Simulation summary

Q: What does PBEsol give for Pt7ReRu8Sc15V (01-18) [R3m]?
A: The surface energy is 2.18 J/m2.

Q: What does r2SCAN+rVV10 give for AlGaSe3 (111) [Cc]?
A: The surface energy is 0.55 J/m2.

Task: estimate the r2SCAN result for C6LiY9 [P-31m].
Answer: shear modulus 23 GPa and Young's modulus 59 GPa

Q: What does r2SCAN give for Cu2SiTe3 [Cc]?
A: The net moment is 0.00 μB/atom.

Task: estimate the r2SCAN result for O13Si3SrY4 (10-12) [P-6].
Answer: surface energy 1.18 J/m2

Q: What does r2SCAN give for Ga11Hf14Ru20 [I4/m]?
A: The net moment is 0.00 μB/atom.

Q: What does r2SCAN give for the (010) surface of Ta3O7Br [Cmcm]?
A: The surface energy is 0.03 J/m2.

Q: What does RPBE give for CsN35Si14Ta14 (0001) [P-6]?
A: The adsorption energy of O by RPBE is 1.50 eV.

Task: estimate the r2SCAN result for Cu2Se4SiSr [I-42m].
Answer: density 5.06 g/cm³, energy above competing phases 47 meV/atom and cohesive energy 3.88 eV/atom

Q: What does r2SCAN give for tetragonal germanium arsenide?
A: The energy of formation is 0.09 eV/atom.

As measured, CuLaO2 (R-3m) has a volume of 18.10 Å³/atom (diffraction).
Task: estimate the HSE06 result for 3R-CuLaO2.
Answer: volume 18.1 Å³/atom

Q: What does the study of a defect (r2SCAN, against HSE06's band edges, with one trapped carrier's self-interaction removed) give for Hf on the Ga site in Al2GaN5SiZn [P21]?
A: The defect's formation energy in mid-gap, under the growth that favours it is 0.67 eV.